Computed values

Measurements on PbSe (Fm-3m) find a formation enthalpy of -99.5 kJ/mol (298.15 K, recalculated from 473-573 K data, electrochemical cell). At the PBE level, orthorhombic lead(II) selenide in Cmcm, orthorhombic (remark: doubtful: it includes the strain energy of another functional's geometry) shows an energy of formation of -0.51 eV per atom.
According to PET-OMat-S (machine-learned potential), rhombohedral WTiC2 in R-3m, rhombohedral has an energy of formation of -0.45 eV per atom.
When Li3BN2 (P42/mnm) is measured, the formation enthalpy is -534 kJ/mol (give or take 0.029). At the PBEsol level, Li3BN2 in I41/amd shows an energy of formation of -0.90 eV per atom.
At the rev-vdW-DF2 level, orthorhombic CrNbSe4 in Pmn2_1, orthorhombic shows an energy of formation of -0.64 eV per atom.
At the PBEsol level, ZrTiSi2 in Pmn21 (remark: doubtful: it includes the strain energy of another functional's geometry) shows an energy of formation of -0.92 eV per atom.
At the MACE-MPA-0 (machine-learned potential) level, MgHf2O5 in Cmcm shows an energy of formation of -3.48 eV per atom.
According to PET-OMat-S (machine-learned potential), Rb2AgInCl6 double perovskite in Fm-3m has an energy of formation of -1.52 eV per atom.
According to SevenNet-l3i5 (machine-learned potential), monoclinic ordered Al1.5In0.5O3 in Cm, monoclinic has an energy of formation of -2.60 eV per atom.
At the PBE+D3(BJ) level, SnGeBi4Te8 in Cm shows an energy of formation of -0.21 eV per atom.
At the PET-OMat-S (machine-learned potential) level, Sc2V in P-6m2 shows an energy of formation of 0.26 eV per atom.
According to revPBE+D3(BJ), triclinic ordered Sb2Se0.25S0.25Te2.5 in P-1, triclinic has an energy of formation of -0.15 eV per atom.
At the revPBE level, tetragonal ordered Ba0.5Sr1.5ScNbO6 in P4mm, tetragonal (remark: doubtful: it includes the strain energy of another functional's geometry) shows an energy of formation of -3.05 eV per atom.
At the rSCAN level, monoclinic ordered In0.25Al0.25Ga0.5As0.75Sb0.25 in Cm, monoclinic (remark: doubtful: it includes the strain energy of another functional's geometry) shows an energy of formation of -0.41 eV per atom.
At the MACE-MPA-0 (machine-learned potential) level, cubic Li3Au in Fm-3m, cubic shows an energy of formation of -0.40 eV per atom.
In experiments on InTe (I4/mcm), the formation enthalpy is -17.2 kcal/mol, or -0.373 eV/atom (298 K). At the PBEsol level, InTe in I4/mcm shows an energy of formation of -0.25 eV per atom.
According to RPBE, triclinic ordered Si0.5Ge1.5N2O in P1, triclinic (remark: doubtful: it includes the strain energy of another functional's geometry) has an energy of formation of -0.57 eV per atom.
At the MS2 level, tetragonal BaPbSr2Sn4O12 in P4/mmm, tetragonal (remark: doubtful: it includes the strain energy of another functional's geometry) shows an energy of formation of -2.23 eV per atom.
At the PBE level, Mo3TlTe3 in P63/m (remark: doubtful: it includes the strain energy of another functional's geometry) shows an energy of formation of -0.27 eV per atom.
At the PET-OMat-S (machine-learned potential) level, monoclinic Pt2Ni2Pd in Cm, monoclinic shows an energy of formation of -0.04 eV per atom.
At the SevenNet-l3i5 (machine-learned potential) level, tetragonal ordered Hf0.5Zr0.5Si0.5Ge0.5O4 in I-4m2, tetragonal shows an energy of formation of -2.84 eV per atom.
At the PBE level, monoclinic CaAl2C2 in P2/m, monoclinic shows an energy of formation of 0.15 eV per atom.
In experiments on Cu3Sn (Pmmn), the formation enthalpy is -32.8 kJ/mol, or -0.085 eV/atom (orthorhombic Cu3Ti type). At the PET-OMat-S (machine-learned potential) level, ε-Cu3Sn in Pmmn shows an energy of formation of 0.00 eV per atom.
According to PET-OMat-S (machine-learned potential), trigonal GaAl2P3 in P3m1, trigonal has an energy of formation of -0.56 eV per atom.
Experimentally, Y2S3 (P21/m) has a formation enthalpy of -1180 kJ/mol (298 K). According to LDA, Y2S3 in Pbcn (remark: doubtful: it includes the strain energy of another functional's geometry) has an energy of formation of -2.20 eV per atom.
According to PBE, orthorhombic ordered Ba0.5Sr0.5PtSb3 in Amm2, orthorhombic has an energy of formation of -0.53 eV per atom.
At the PBE level, C49 HfSi2 in Cmcm (remark: doubtful: it includes the strain energy of another functional's geometry) shows an energy of formation of -0.56 eV per atom.
According to PBE+D3(BJ), monoclinic Ga3Al3As2Sb4 in Cm, monoclinic (remark: doubtful: it includes the strain energy of another functional's geometry) has an energy of formation of -0.15 eV per atom.
At the LAK level, orthorhombic ordered Sc0.5In0.5N in Pmmn, orthorhombic (remark: doubtful: it includes the strain energy of another functional's geometry) shows an energy of formation of -0.99 eV per atom.
At the MACE-MPA-0 (machine-learned potential) level, orthorhombic CoNiGeSi in Pmc2_1, orthorhombic shows an energy of formation of -0.38 eV per atom.
At the SevenNet-0+D3(BJ) (machine-learned potential) level, monoclinic CsRbSnBr2I4 in Cm, monoclinic shows an energy of formation of -1.34 eV per atom.
According to PBE, rhombohedral Fe2Co2PdPtMn2 in R3m, rhombohedral has an energy of formation of 0.06 eV per atom.
According to LDA, MoReS4 in C2/m (remark: doubtful: it includes the strain energy of another functional's geometry) has an energy of formation of -0.78 eV per atom.